Within PBEsol, KBrI6 (C2/m) is found to have a ρ of 3.975 g/cm3, a mean nearest-neighbor separation of 2.901 angstrom, a lattice parameter a of 9.023 angstrom, a lattice parameter b of 12.20 angstrom, a c-axis lattice parameter of 7.573 angstrom and a β (conventional cell) of 118.1 deg.

MgCd3Zn2Se6 (Cm) (biaxially strained by -0.5% in the (001) plane) was studied in HSE06, where its calculated band gap equals 1.97 eV.

Within HSE06+D3, XeF3 (P21/c) is found to have an atomic volume of 19.9 Å^3/atom.

hafnium silicate (HfSiO4) (Cmmm) was studied in HSE06, where its calculated direct band gap equals 3.516 eV.

Within PBEsol+D3(BJ), Ga6Te2Se3S (P3m1) (remark: doubtful: it includes the strain energy of another functional's geometry) is found to have an E_form of -0.41 eV/atom.

Within PBEsol, LaAu2CdGa2 (P-3m1) (+3% uniaxial strain along [0001]) (remark: doubtful) is found to have an energy relative to the unstrained structure of 3.452 meV per atom.

Within rSCAN, a 2D sheet of zirconium ditelluride (ZrTe2) (remark: doubtful) is found to have a workfunction of 4.99 eV.

Within r2SCAN, Nb3C2N (Immm) is found to have a near-Fermi-level density of states (DOS, window half-width ≈ 0.2 eV) of 0.361 states/eV per atom.

SiSn (F-43m) was studied in rMS-RPBEl, where its harmonic mean of the directional hole effective masses equals 0.107 m0.

Within PBEsol, Sr3Zn6Sn3PbGe2 (Fmm2) (on the lattice of Sr3Zn6Ga3PbGe2) is found to have a near-Fermi-level density of states (DOS, window half-width ≈ 0.4 eV) of 0.310 states/eV per atom.

V4TiC5 (R-3m) (at 6 GPa) was studied in PET-MAD-S 1.6 (machine-learned potential), where its atomic volume equals 8.9 Å^3/atom.

Within WC, Fe6CdSi (R-3m) (without spin polarization) is found to have a calculated band gap of 0.00 eV.

NaLi2Rh3S6 (R-3) was studied in PBEsol, where its CBM effective mass equals 0.38 m0.

Within PBEsol, scandium tantalate (ScTaO4) (I4_1/a) (20 GPa) is found to have an atomic volume of 9.7 Å^3/atom.

Within PET-OMat-S (machine-learned potential), In4AsSb3 (I222) is found to have an atomic volume of 27.1 Å^3/atom.

Within PBEsol, TiNb3Co8 (P3m1) is found to have an E_form of -0.24 eV/atom.

Pb2ZnTcO6 (I4/m) was studied in PBEsol (remark: doubtful: a missing or small moment may come from starting with too little spin, or none), where its near-Fermi-level density of states (DOS, window half-width ≈ 0.2 eV) equals 0.449 states/eV per atom.

Within LAK, trimanganese silicide (Mn3Si) (Pm-3n) is found to have a net spin moment of 2.83 μB per atom.

Within PBEsol, TaV3B4 (P-1) is found to have a near-Fermi-level density of states (DOS, window half-width ≈ 0.4 eV) of 0.316 states/eV per atom and an energy relative to the Cm ordering of 1.457 meV per atom.

Within PBEsol, V6O (P-31m) is found to have a lowest ω_opt(Γ) (< 0 if imaginary) of -114.8 1/cm.

ZrS (P4/nmm) was studied in MS0, where its calculated band gap equals 0.00 eV. Experimentally, ZrS (NaCl type, Fm-3m) has a band gap of 0 eV (a metal, no gap).

Within r2SCAN, NbAg8 (I4/mmm) is found to have a near-Fermi-level density of states (DOS, window half-width ≈ 0.2 eV) of 0.720 states/eV per atom, a Voigt–Reuss–Hill shear modulus of 25.28 GPa, a VRH Young's modulus of 70.46 GPa, an elastic stiffness constant C11 of 137.3 GPa, an elastic stiffness constant C12 of 80.85 GPa and an elastic stiffness constant C13 of 110.2 GPa.

gamma-selenium dioxide (biaxially strained by -1% in the (001) plane) was studied in r2SCAN+D3(BJ), where its atomic volume equals 13.9 Å^3/atom. In the lab, unstrained SeO2 (P42/mbc) shows a volume of 14.65 Å³/atom (173 K, diffraction).

Within PBEsol, Ru4Ga (I4/m) is found to have a calculated band gap of 0.00 eV.

Within HSEsol, Ga4Al4As6BiSb (Pm) is found to have a calculated direct band gap of 0.190 eV.

Within LDA, diiron silicide (Fe2Si) (P-3m1) is found to have a near-Fermi-level density of states (DOS, window half-width ≈ 0.2 eV) of 0.641 states/eV per atom, a near-E_F spin polarization of 38.71 %, a largest single-site spin moment (m_max) of 2.378 μ_B, a MCA energy (positive for easy-axis anisotropy) of -0.048 meV per atom, a MCA energy density (+ easy axis, − easy plane) of -0.754 MJ/m³ and an element-resolved orbital moment for the most magnetic element of 0.012 μ_B.

CoGaAl2 (Cmcm) (biaxially strained by -3% in the (010) plane) was studied in PBEsol, where its atomic volume equals 13.3 Å^3/atom.

Zn4SSe3 (Pmm2) was studied in TASK, where its harmonic mean of the directional hole effective masses equals 0.405 m0.

Within LDA, HfNb9 (P4/mmm) is found to have a near-Fermi-level density of states (DOS, window half-width ≈ 0.2 eV) of 1.589 states/eV per atom.

Within HSE06, TiCo6Si5 (Cmmm) (3 GPa) is found to have a near-Fermi-level density of states (DOS, window half-width ≈ 0.4 eV) of 0.163 states/eV per atom, a near-E_F spin polarization of 98.20 % and a largest single-site spin moment (m_max) of 1.221 μ_B.

NbWSi3C5 (P3m1) was studied in r2SCAN, where its calculated band gap equals 0.00 eV.

Within PBEsol, NaPtO6I (P312) is found to have a CBM effective mass of 0.94 m0.